Simulation summary

Bi5Sb3 [R3m, #160], -1.6% uniaxial strain along [11-20] | PET-OMAD-S (machine-learned potential) | strain energy 1.274 meV/atom | uniaxial stress σ (positive in tension) -0.734 GPa
WMo3 [R-3m] | EAM (force field) | mean atomic volume 15.8 Å3/atom
Cu2PbO2 [C2/c, #15], +2.25% shear strain between [001] and [010] | r2SCAN meta-GGA | calculated band gap 0.86 eV [experimental value: unstrained Cu2PbO2 (C2/c): band gap 1.7 eV (powder, optical measurement)]
Ti4NbN5 [R-3m, #166], +0.75% uniaxial strain along [11-20] | PET-MAD-S 1.6 (machine-learned potential) | strain energy 0.468 meV/atom | uniaxial stress σ (positive in tension) 2.164 GPa
ordered Sb2Se1.5Te1.5 [Pmn2_1, #31], +0.5% biaxial strain in the (010) plane | HSE06@PBE | calculated direct band gap 0.748 eV
3C-SiC [F-43m] | GGA-PBE | calculated band gap 1.37 eV [experimental value: band gap 2.3 eV (β (cubic, 3C))]
NaNbO3 [R3m], +1.6% biaxial strain in the (0001) plane | GW (G0W0@PBEsol) | calculated band gap 3.93 eV [experimental value: unstrained NaNbO3 (Pbcm): band gap 3.4 eV (approximate typical value)]
Au2MnGeS4 [I-42m, #121] | GGA-PBEsol | mean atomic volume 20.9 Å3/atom
yttrium niobate [P-4m2, #115], at 12 GPa | SevenNet-l3i5 (machine-learned potential) | mean atomic volume 11.0 Å3/atom [experimental value: YNbO4 (C2/c) at ambient pressure: volume 12.22 Å³/atom (diffraction)]
Y4IrCuZn2 [R-3m, #166] | optB88-vdW (remark: doubtful: it includes the strain energy of another functional's geometry) | E_form -0.55 eV atom⁻¹
La3Pb [Pm-3m] | DFT-LDA (remark: doubtful) | mean magnitude of the group velocity on the Fermi surface 3.113 10⁵ m/s
RuPtNi2Ge4 [Pm] | MACE-MPA-0 (machine-learned potential) | bulk modulus K 136 GPa
wurtzite CdSe [P63mc] | PBE0 | calculated direct band gap 2.004 eV [experimental value: band gap 1.74 eV (300 K)]
Mg4SnGeSi2N8 [P1] | GGA-PBEsol | calculated band gap 2.65 eV
Au4PbSiP4 [Amm2, #38] | r2SCAN meta-GGA (remark: doubtful: it includes the strain energy of another functional's geometry) | E_form -0.03 eV atom⁻¹
dicalcium ruthenate [Cmce, #64] | r2SCAN meta-GGA | net magnetization 0.29 Bohr magnetons per atom
La2SSe2 [P-6m2, #187], +1.2% biaxial strain in the (10-10) plane | PET-MAD-S 1.6+D3(BJ) (machine-learned potential) (remark: without LO-TO splitting) | highest optical phonon frequency at Γ 321 cm⁻¹
HfZr2O6 [Immm, #71], at 4 GPa | GGA-PBEsol | mean atomic volume 10.6 Å3/atom
PbSnCSe [P3m1, #156] | DFT-LDA | mean atomic volume 23.1 Å3/atom
La2FeAlO6 [P4/mmm, #123] | GGA-PBEsol | mean atomic volume 10.8 Å3/atom
wurtzite GaP [P63mc], +1.6% biaxial strain in the (10-10) plane, other dimensions held | GLLB-SC | directional harmonic mean hole mass ⟨1/mh*⟩⁻¹ 0.264 m_e [experimental value: unstrained GaP (phase not stated): hole mass 0.6 m_e (4 K)]
ZrSi3C4 [Pmm2] | MS2 | DOS within ~0.2 eV of EF 0.128 states/eV per atom
Mg2PCl [R3m, #160] | PBE+D3(BJ) (remark: without LO-TO splitting) | highest optical phonon frequency at Γ 406 cm⁻¹
Ga6P5As [P3m1, #156], +1% biaxial strain in the (0001) plane | PET-OMAD-S (machine-learned potential) | strain energy 2.219 meV/atom | mean biaxial stress (tension positive) 1.718 GPa
AlN [F-43m] | GGA-PBEsol | Voigt-Reuss-Hill Poisson ratio ν_VRH 0.253 | Vickers hardness (empirical model) 17.94 GPa | polycrystalline longitudinal sound velocity 10.51 km s⁻¹ | polycrystalline shear wave velocity 6.050 km s⁻¹ | θD from the mean sound velocity 913.9 K [experimental value: AlN (P63mc): Poisson's ratio 0.24 (ceramic, substrate material), Knoop hardness 12 GPa (295 K), longitudinal speed of sound 10570 m/s; AlN (wurtzite, P63mc): transverse speed of sound 6333 m/s, Debye temperature 950 K (0 K, calorimetric)]
molybdenum ditelluride, 2D form, +1.6% uniaxial strain in its plane, at right angles to a shortest lattice vector, other dimensions held | Stillinger-Weber (force field) | strain energy 2.470 meV/atom | in-plane uniaxial stress (+ tensile, − compressive) 1.329 N/m
SbWAs3 [R-3c] | GGA-PBE | calculated band gap 0.00 eV
Zn2HgSeTe2 [P3m1, #156] | GGA-PBEsol | lattice constant a 4.294 Å | c-axis length 10.61 Å | crystallographic density Dx 6.521 g/cc | average distance from each atom to its closest neighbor 2.602 Å
VFeC [P3m1, #156], +0.8% uniaxial strain along [0001] | r2SCAN meta-GGA | DOS within ~0.2 eV of EF 0.695 states/eV per atom | mean magnitude of the group velocity on the Fermi surface 2.701 10⁵ m/s | spin polarisation of the electronic states near the Fermi level 26.31 % | highest spin moment of any atom 1.869 μ_B
Co2Pd2Mn [R3m, #160], -1.2% biaxial strain in the (0001) plane | PET-OMat-S (machine-learned potential) | mean atomic volume 13.2 Å3/atom
ordered Ge0.8Sn0.2 [I-4m2, #119] | DFT-LDA | mean atomic volume 24.0 Å3/atom
CuCd [Pm-3m], on the lattice of CuZn | optB88-vdW (remark: without LO-TO splitting) | highest optical phonon frequency at Γ 260 cm⁻¹